First-principles data

According to MACE-MPA-0 (machine-learned potential), K4Na4SOSe2 [I4mm] has a volume of 26.3 Å3/atom. According to mBEEF, ordered YZrIr2Al0.5Ga0.5 [C222] has a volume of 19.5 Å3/atom. According to r2SCAN, Ag2CuAsTe4 [I-4] (biaxial ε_∥ = +2%, (110) plane) has a volume of 30.3 Å3/atom. At the vdW-DF-C09 level, 1T-palladium diselenide shows a volume of 19.9 Å3/atom. Experimentally, PdSe2 (Pbca) has a volume of 21.20 Å³/atom (diffraction). At the r2SCAN level, ordered Hf0.75Zr0.25C [Pmmm] shows a volume of 12.6 Å3/atom. According to r2SCAN, Zr2Ag [Immm] has a volume of 21.3 Å3/atom. Measurements on Zr2Ag (I4/mmm) find a volume of 21.08 Å³/atom (diffraction). At the HSE06 level, Zr5V [C2/m] shows a volume of 21.6 Å3/atom. At the MS-B86bl level, LiNO2 [Imm2] shows a volume of 11.1 Å3/atom. At the GFN1-xTB (tight binding) level, rock-salt gallium(III) nitride [Fm-3m] (biaxial ε_∥ = +4.5%, (110) plane) shows a volume of 11.7 Å3/atom. In the lab, unstrained GaN (P63mc) shows a volume of 11.52 Å³/atom (diffraction). At the PET-OMat-S (machine-learned potential) level, Ba2Ag [I4/mcm] shows a volume of 44.4 Å3/atom. According to WC, AgCu5 [P4/mmm] (-1.5% uniaxial strain along [110]) has a volume of 12.2 Å3/atom. At the r2SCAN+rVV10 level, CuBiTiS4 [Imma] shows a volume of 20.6 Å3/atom. At the vdW-DF-cx level, HgGaI [P3m1] shows a volume of 30.8 Å3/atom. According to r2SCAN, MgZn2S3 [P3m1] (under 1 GPa pressure) has a volume of 20.2 Å3/atom. According to r2SCAN, BaSrRu4Ge2AsP [Amm2] has a volume of 20.0 Å3/atom. At the OFR2 level, Zr4BN3 [Pm-3m] shows a volume of 12.5 Å3/atom. At the MACE-MPA-0 (machine-learned potential) level, GeSiC [Cm] (remark: doubtful: it relaxed to a cell whose proportions differ from the given one's by over 8%) shows a volume of 14.3 Å3/atom. According to r2SCAN, Y2ScAlO6 [C2/m] has a volume of 11.3 Å3/atom. At the optB88-vdW level, Hf3Se2Te4 [P-3m1] shows a volume of 29.6 Å3/atom. At the r2SCAN+SOC level, Ti2RhCuAl2 [P-6m2] shows a volume of 14.6 Å3/atom. At the rVV10 level, AgTe2S [Cm] shows a volume of 27.3 Å3/atom. According to MACE-MPA-0 (machine-learned potential), Cs2Pd2PtSe4 [Fmmm] (biaxial ε_∥ = +0.75%, (010) plane) has a volume of 30.8 Å3/atom. According to GFN1-xTB (tight binding), GeSi6C [P3m1] has a volume of 19.5 Å3/atom. At the MACE-MPA-0 (machine-learned potential) level, HfCrC [P3m1] shows a volume of 12.8 Å3/atom.